Computed values

We ran DFT-PBEsol on InAl2N3 [Cm] and found that its formation energy is -0.98 eV/atom.
When sulvanite Cu$_{3}$NbSe$_{4}$ is calculated with DFT-PBE, the formation energy is -0.53 eV/atom.
We ran r²SCAN+rVV10 on orthorhombic MnCrAl$_{2}$O$_{4}$Cl$_{4}$ [Fmm2] and found that its formation energy is -2.30 eV/atom.
When Ba2ZrTiO6 [P4/mmm] is calculated with DFT-PBE, the formation energy is -3.16 eV/atom.
When orthorhombic Fe$_{2}$CoNi [Imm2] is calculated with DFT-PBE, the formation energy is 0.05 eV/atom.
We ran PET-OMAD-S (machine-learned potential) on monoclinic PdTaNbSe$_{6}$ [Cm] (remark: doubtful: it includes the strain energy of another functional's geometry) and found that its formation energy is -0.71 eV/atom.
We ran DFT-PBEsol on monoclinic Cs2Mg2BrCl2I3 [Pm] and found that its formation energy is -1.70 eV/atom.
We ran DFT-PBE on trigonal HfZr$_{2}$N$_{3}$ [P-3m1] (remark: doubtful: it includes the strain energy of another functional's geometry) and found that its formation energy is -1.79 eV/atom.
We ran DFT-PBEsol on Ca4InAuN2 [Amm2] and found that its formation energy is -0.78 eV/atom.
When rhombohedral ordered Si$_{0.5}$Ge$_{2.5}$N$_{4}$ [R-3m] is calculated with MS2 (remark: doubtful: it includes the strain energy of another functional's geometry), the formation energy is -0.19 eV/atom.
We ran PBE+D3(BJ) on Cs2GeCS [P-6m2] (remark: doubtful: it includes the strain energy of another functional's geometry) and found that its formation energy is 0.33 eV/atom.
When rhombohedral PbCdF$_{4}$ [R-3m] is calculated with DFT-PBEsol (remark: doubtful: it includes the strain energy of another functional's geometry), the formation energy is -2.21 eV/atom.
We ran PET-OMat-S (machine-learned potential) on monoclinic MnSbS$_{2}$Br [C2/m] and found that its formation energy is -0.55 eV/atom.
When YIn2Cu3O6 [C2/m] is calculated with MACE-MPA-0 (machine-learned potential), the formation energy is -1.66 eV/atom.
We ran DFT (LDA) on monoclinic TiSnSSe$_{3}$ [Pm] (remark: doubtful: it includes the strain energy of another functional's geometry) and found that its formation energy is -0.72 eV/atom.
When a 2D slab of trigonal SnO$_{2}$ [P-3m1] (thickness 1 layer) is calculated with r²SCAN+D3(BJ) (remark: doubtful: it includes the strain energy of another functional's geometry), the formation energy is -1.65 eV/atom.
We ran DFT-PBEsol on monoclinic WGeSi [C2/m] and found that its formation energy is -0.23 eV/atom.
When WC-type MoC is calculated with DFT-PBE (remark: doubtful: it includes the strain energy of another functional's geometry), the formation energy is -0.18 eV/atom. Measurements on it find a formation enthalpy of -8.4 kJ/mol (simple hexagonal, 298 K).
When Ti4GaAl3 [Pmmm] is calculated with DFT-PBE, the formation energy is -0.43 eV/atom.
When monoclinic ZrO$_{2}$ is calculated with RPBE (remark: doubtful: it includes the strain energy of another functional's geometry), the formation energy is -3.30 eV/atom. When ZrO2 (P21/c) is measured, the formation enthalpy is -1094.3 kJ/mol (monoclinic, 298 K).
When a 2D slab of monoclinic In$_{4}$Ga$_{2}$TeSe$_{5}$ [Cm] (thickness 1 layer) is calculated with optB88-vdW, the formation energy is -0.45 eV/atom.
When monoclinic Sc$_{3}$YAl$_{2}$N$_{6}$ [C2] is calculated with DFT-PBE, the formation energy is -1.47 eV/atom.
When orthorhombic ordered Zr$_{0.5}$Ti$_{0.5}$O$_{2}$ [Pmn2$_{1}$] is calculated with MACE-MPA-0 (machine-learned potential), the formation energy is -3.30 eV/atom. When ZrTiO4 (alloy, Pbcn) is measured, the formation enthalpy is -2024 kJ/mol (298.15 K, oxide-melt solution calorimetry).
We ran DFT (LDA) on a sheet of HfS2 [P63/mmc] (1 layer) and found that its formation energy is -1.45 eV/atom.
We ran PET-OMat-S (machine-learned potential) on monoclinic TiMoS$_{4}$ [Pm] (remark: doubtful: it includes the strain energy of another functional's geometry) and found that its formation energy is -0.93 eV/atom.
We ran PET-OMAD-S+D3(BJ) (machine-learned potential) on monoclinic Cs$_{5}$AgSeS$_{2}$ [Cm] and found that its formation energy is -0.95 eV/atom.
We ran MACE-MPA-0 (machine-learned potential) on orthorhombic HfTa$_{3}$Se$_{8}$ [Pmmm] and found that its formation energy is -0.72 eV/atom.
When Mn3Co [Pm-3m] is calculated with PET-OMat-S (machine-learned potential), the formation energy is -0.08 eV/atom.
When zinc blende Si$_{0.5}$Ge$_{0.5}$ is calculated with DFT-PBE (remark: doubtful: it includes the strain energy of another functional's geometry), the formation energy is 0.04 eV/atom.
When cubic ordered Zn$_{0.25}$Cd$_{0.75}$O [P-43m] is calculated with PBEsol+D3(BJ) (remark: doubtful: it includes the strain energy of another functional's geometry), the formation energy is -1.06 eV/atom.
When rhombohedral Ti$_{2}$NP [R-3m] is calculated with DFT-PBE, the formation energy is -1.33 eV/atom.
When a sheet of Al2SeS [R3m] (1 layer) is calculated with PET-OMAD-S (machine-learned potential) (remark: doubtful: it includes the strain energy of another functional's geometry), the formation energy is -0.75 eV/atom.